SnAgCa [Pnma]; PBEsol, at 300 K with vibrations; PBEsol volume at 300 K including vibrational effects: 24.16 Å³ per atom
Heusler GaPd₂Li; PBEsol, at 300 K with vibrations; PBEsol volume at 300 K including vibrational effects: 13.48 Å³ per atom
ErSi [Cmcm]; PBEsol, at 300 K with vibrations; PBEsol volume at 300 K including vibrational effects: 20.51 Å³ per atom [measured: volume 20.49 Å³/atom (diffraction)]
BeB₂C₂ [P6₃/mmc]; PBEsol, at 300 K with vibrations; PBEsol volume at 300 K including vibrational effects: 7.83 Å³ per atom
NiP₃ [Im-3]; PBEsol, at 300 K with vibrations; PBEsol volume at 300 K including vibrational effects: 14.61 Å³ per atom [measured: volume 14.92 Å³/atom (diffraction)]
Sr3CaTl12 [Im-3m]; PBEsol, at 300 K with vibrations; PBEsol volume at 300 K including vibrational effects: 29.32 Å³ per atom
Bi₂AcLi₃ [P-3m1]; PBEsol, at 300 K with vibrations; PBEsol volume at 300 K including vibrational effects: 25.63 Å³ per atom
cubic Ir₂CuS₄; PBEsol, at 300 K with vibrations; PBEsol volume at 300 K including vibrational effects: 16.86 Å³ per atom [measured: volume 17.05 Å³/atom (295 K, diffraction)]
PtPd₃Ca₂As₃ [Imm2]; PBEsol, at 300 K with vibrations; PBEsol volume at 300 K including vibrational effects: 19.49 Å³ per atom
RuYB₂ [Pnma]; PBEsol, at 300 K with vibrations; PBEsol volume at 300 K including vibrational effects: 12.28 Å³ per atom
NaHgBi [P63mc]; PBEsol, at 300 K with vibrations; PBEsol volume at 300 K including vibrational effects: 28.29 Å³ per atom
Ca₄Sb₃ [I-43d]; PBEsol, at 300 K with vibrations; PBEsol volume at 300 K including vibrational effects: 29.74 Å³ per atom
TaSb [P-6m2]; PBEsol, at 300 K with vibrations; PBEsol volume at 300 K including vibrational effects: 20.63 Å³ per atom
Pr2MgAu5Hg2 [R-3m]; PBEsol, at 300 K with vibrations; PBEsol volume at 300 K including vibrational effects: 21.93 Å³ per atom
LaB₂C₄ [Cmmm]; PBEsol, at 300 K with vibrations; PBEsol volume at 300 K including vibrational effects: 11.36 Å³ per atom
Al₂Be₂Y [I4/mmm]; PBEsol, at 300 K with vibrations; PBEsol volume at 300 K including vibrational effects: 15.62 Å³ per atom
ScZr5Sn2 [I4/mmm]; PBEsol, at 300 K with vibrations; PBEsol volume at 300 K including vibrational effects: 21.63 Å³ per atom
Zr₃O [R-3c]; PBEsol, at 300 K with vibrations; PBEsol volume at 300 K including vibrational effects: 17.57 Å³ per atom [measured: volume 17.83 Å³/atom (diffraction)]
InPtPa [F-43m]; PBEsol, at 300 K with vibrations; PBEsol volume at 300 K including vibrational effects: 24.07 Å³ per atom
MoNiB2 [Pnma]; PBEsol, at 300 K with vibrations; PBEsol volume at 300 K including vibrational effects: 9.10 Å³ per atom
NaDyPb2 [P4/mmm]; PBEsol, at 300 K with vibrations; PBEsol volume at 300 K including vibrational effects: 28.19 Å³ per atom
Al₃Ga₂SiSb₄ [C2]; PBEsol, at 300 K with vibrations; PBEsol volume at 300 K including vibrational effects: 27.62 Å³ per atom
TmHg2Zn [Fm-3m]; PBEsol, at 300 K with vibrations; PBEsol volume at 300 K including vibrational effects: 20.53 Å³ per atom
Ru₂SrP₂ [I4/mmm]; PBEsol, at 300 K with vibrations; PBEsol volume at 300 K including vibrational effects: 17.93 Å³ per atom
Tl₅TmNa₂ [P4/mmm]; PBEsol, at 300 K with vibrations; PBEsol volume at 300 K including vibrational effects: 27.14 Å³ per atom
Nb5Ga13 [Cmmm]; PBEsol, at 300 K with vibrations; PBEsol volume at 300 K including vibrational effects: 15.79 Å³ per atom [measured: volume 15.99 Å³/atom (diffraction)]
LuB₂C₂ [P4/mbm]; PBEsol, at 300 K with vibrations; PBEsol volume at 300 K including vibrational effects: 9.60 Å³ per atom [measured: volume 9.76 Å³/atom (diffraction)]
Zr₃B₄N [R-3m]; PBEsol, at 300 K with vibrations; PBEsol volume at 300 K including vibrational effects: 10.63 Å³ per atom
AlLaSi [I4₁md]; PBEsol, at 300 K with vibrations; PBEsol volume at 300 K including vibrational effects: 22.47 Å³ per atom
Nb₂Zr₃Si₃N [P6₃/mcm]; PBEsol, at 300 K with vibrations; PBEsol volume at 300 K including vibrational effects: 15.62 Å³ per atom
Fe₄VMgSi₂ [P4/mmm]; PBEsol, at 300 K with vibrations; PBEsol volume at 300 K including vibrational effects: 11.05 Å³ per atom
TaB [I4₁/amd]; PBEsol, at 300 K with vibrations; PBEsol volume at 300 K including vibrational effects: 11.19 Å³ per atom [measured: TaB (Cmcm): volume 11.21 Å³/atom (diffraction)]